Sc3CoRh2Pt6 in C2/m was studied in HISS (remark: doubtful), where its atomic volume equals 15.3 Å^3/atom. Within DFT (PBEsol), Sc2NiIn2Sn4 in Cmmm is found to have an atomic volume of 21.6 Å^3/atom. stibnite Sb2S3 was studied in rev-vdW-DF2, where its atomic volume equals 24.2 Å^3/atom. As measured, it has a volume of 24.30 Å³/atom (diffraction). Within PET-OMat-S (machine-learned potential), ordered Cd0.4Zn0.6Te0.2S0.2Se0.6 in Pm is found to have an atomic volume of 26.5 Å^3/atom. Within DFT (PBEsol), RhPt8Al2 in C2/m is found to have an atomic volume of 14.6 Å^3/atom. Within PET-OMat-S (machine-learned potential), HfRhGe in P-62m is found to have an atomic volume of 16.6 Å^3/atom. Bi2SSeCl2 in Cm was studied in rev-vdW-DF2, where its atomic volume equals 28.9 Å^3/atom. InAl2As2Sb in I-4m2 was studied in SevenNet-l3i5 (machine-learned potential), where its atomic volume equals 27.9 Å^3/atom. Within PET-OMAD-S+D3(BJ) (machine-learned potential), ordered In0.25Ga0.75Te0.25Se0.5S0.25 in Pm is found to have an atomic volume of 24.9 Å^3/atom. Sc3BiSeS5 in P21/m was studied in PET-OMat-S (machine-learned potential), where its atomic volume equals 21.7 Å^3/atom. RuAg6Ir2 in Immm was studied in SevenNet-l3i5 (machine-learned potential), where its atomic volume equals 17.1 Å^3/atom. Au3Zn7Cu in Cm was studied in r2SCAN meta-GGA, where its atomic volume equals 14.6 Å^3/atom. Within DFT (PBEsol), Hf6InGaN in F-43m is found to have an atomic volume of 18.4 Å^3/atom. Within SevenNet-l3i5+D3(BJ) (machine-learned potential), K2AuBr5 in C2/m is found to have an atomic volume of 32.3 Å^3/atom. Fe3Co2Ni3 in P4mm was studied in DFT (PBEsol), where its atomic volume equals 10.7 Å^3/atom. Within r2SCAN meta-GGA, Sc2NiAg in P4/mmm is found to have an atomic volume of 17.7 Å^3/atom. Within PET-OMAD-S (machine-learned potential), ordered Ta0.5Nb0.5C in P4/mmm is found to have an atomic volume of 11.0 Å^3/atom. Within r2SCAN meta-GGA, ordered Sn0.6Si0.1Ge0.3 in Imm2 is found to have an atomic volume of 29.7 Å^3/atom. Within r2SCAN meta-GGA, Ni8CuAu in C2/m is found to have an atomic volume of 11.4 Å^3/atom. BaZnO2 in Pna21 was studied in PET-OMAD-S (machine-learned potential), where its atomic volume equals 16.9 Å^3/atom. In the lab, BaZnO2 (P3121) shows a volume of 16.84 Å³/atom (diffraction). YSc4 in I4/m was studied in DFT-LDA, where its atomic volume equals 23.8 Å^3/atom. Sc4As3Se in Pm-3m was studied in DFT (PBEsol), where its atomic volume equals 19.7 Å^3/atom. Within DFT (PBEsol), SrAu2ZnSn in I-4m2 is found to have an atomic volume of 22.7 Å^3/atom. Within MACE-MPA-0 (machine-learned potential), Cd4O2SeS in I-4 is found to have an atomic volume of 21.6 Å^3/atom. Within r2SCAN+SOC, PtAu in P63/mmc is found to have an atomic volume of 16.3 Å^3/atom. Within DFT (PBEsol), LiTlZnSe2 in C2/m is found to have an atomic volume of 23.1 Å^3/atom. Within r2SCAN meta-GGA, RbKCdO2 in I4mm is found to have an atomic volume of 23.0 Å^3/atom. Ti3MoN4 in C2/m was studied in PET-OMat-S (machine-learned potential), where its atomic volume equals 9.7 Å^3/atom. Within PET-OMat-S (machine-learned potential), Ba2Pb in Pnma is found to have an atomic volume of 46.3 Å^3/atom. Within PET-OMat-S+D3(BJ) (machine-learned potential), Bi2SSeTe in Pm is found to have an atomic volume of 29.2 Å^3/atom. ordered Mg0.5Cd0.25Zn0.25Se in Cm was studied in r2SCAN meta-GGA, where its atomic volume equals 26.0 Å^3/atom. MoVS4 in Cm was studied in SCAN+rVV10, where its atomic volume equals 17.5 Å^3/atom.